Calculated properties

[LDA] Sn2CGe (space group Pmn21), (100) surface, 7.8 Å film: CBM depth below vacuum = 4.38 eV
[PBEsol] Al1 As2 In2 Sb1 (space group No. 156) (remark: doubtful): G_Hill = 21.93 GPa, E_Hill = 57.91 GPa, elastic stiffness coefficient c11 = 83.28 GPa, elastic stiffness coefficient c12 = 44.35 GPa, elastic stiffness coefficient c13 = 31.05 GPa, elastic stiffness coefficient c33 = 104.1 GPa
[WC] niningerite (MgS), (001) surface, 10.4 Å thick: theoretical smallest valence-to-conduction band gap at the same k-point = 3.318 eV
[r2SCAN] Cd2 Mg1 Se1 Te2 (space group No. 156), (11-20) surface, 8.9 Å thick: surface energy = 0.29 J/m^2
[PBE] 3C-Ag, (110) surface, 4.4 Å thick: vacuum work function = 4.28 eV; vs experimental value: work function = 4.1 eV ((110) face, recommended value from a review of measurements)
[RPBE] ordered Ge₂Sn₀.₅Si₀.₅N₄ (space group No. 1), neutral silicon-on-germanium antisite defect (site 3 of 4), relative to the pure elements, supercell of 28 atoms (remark: doubtful: it includes the strain energy of another functional's geometry): ΔE_f = -2.57 eV
[AM05] Mg3ZnO4 (space group C2/m), neutral Zn vacancy, 32-atom cell (remark: doubtful: the moment doesn't fit the electron count, so bands are partly filled on this k-mesh): total magnetic moment per cell = 1.76 Bohr magnetons, highest spin magnetic moment among all atomic sites = 0.128 Bohr magnetons
[PBE] ordered Cd₀.₅Zn₀.₅O (space group No. 8): a = 12.67 Å, unit-cell parameter b = 3.449 Å, c = 8.279 Å
[MACE-MPA-0 (machine-learned potential)] LiPdAgIn (space group F-43m): volume per atom = 17.1 Å^3/atom
[PBEsol] ordered SrHf₀.₅Zr₀.₅O₃ (space group No. 123): maximum zone-centre vibrational frequency of the computational cell = 834.4 cm^-1
[PET-OMat-S (machine-learned potential)] Al1 Cu1 (space group No. 123): volume per atom = 13.3 Å^3/atom; vs experimental value: Al1 Cu1 (C2/m): volume = 14.03 Å³/atom (diffraction)
[PBE] Mo1 Ni1, (001) surface slab, thickness ≈ 11 Å, indexed as {001} in the underlying tetragonal cell, W substituted for the outermost Mo: vacuum work function = 4.49 eV
[HSE06] Al2 N1 P1 (space group No. 160), germanium substitutional on phosphorus, 7.69% Ge-doped: highest spin magnetic moment among all atomic sites = 0.185 Bohr magnetons
[PBE] orthorhombic NiGe, (100) surface, 8.0 Å thick: vacuum work function = 4.44 eV
[PBEsol] ordered ScGa₀.₅Al₀.₅O₃ (space group No. 8), magnesium substitutional on scandium (4-fold site), 12.5% Mg-doped: theoretical largest eigenvalue gap in the neighborhood of the Fermi level = 2.867 eV, theoretical energy of the lowest unoccupied state relative to the highest occupied state = 0.000 eV
[r2SCAN] Ba3 O7 Zr2 (space group No. 139), neutral missing zirconium atom, periodic cell with 24 atoms: total magnetic moment per cell = 4 Bohr magnetons, highest spin magnetic moment among all atomic sites = 0.865 Bohr magnetons